Computed values

[PET-OMAD-S+D3(BJ) (machine-learned potential)] B5P2AsSb2 [Imm2]: arithmetic mean of the Voigt and Reuss shear moduli = 97.35 GPa, Young's modulus (Voigt–Reuss–Hill average) = 236.0 GPa, isotropic Poisson ratio (VRH) = 0.212, Vickers hardness (empirical model) = 14.70 GPa, isotropic aggregate V_P = 7.164 km s⁻¹, transverse wave speed c_T in a polycrystalline solid = 4.330 km s⁻¹
[RS-DDH] In3GaP4 (indium gallium phosphide) [Pm], As at the P position (As_P) (site 3 of 4), 1 in 16: calculated maximum gap around the Fermi energy = 1.217 eV, calculated HOMO-LUMO gap = 1.217 eV; vs experiment: In0.75Ga0.25P (P63mc): band gap = 1.6 eV (nanostructure, 10 K, photoluminescence assigned to band-to-band emission)
[r2SCAN+D3(BJ)+SOC] YSc2Hf3N6 (yttrium scandium hafnium nitride) [C2/m], (010) face, 14.4 Å film (remark: doubtful: it includes the strain energy of another functional's geometry): E_surf = 3.48 J m⁻²
[DFT-PBEsol] V7Ru5 intermetallic [Cmmm] (remark: without LO-TO splitting): top zone-centre optical mode = 300 cm-1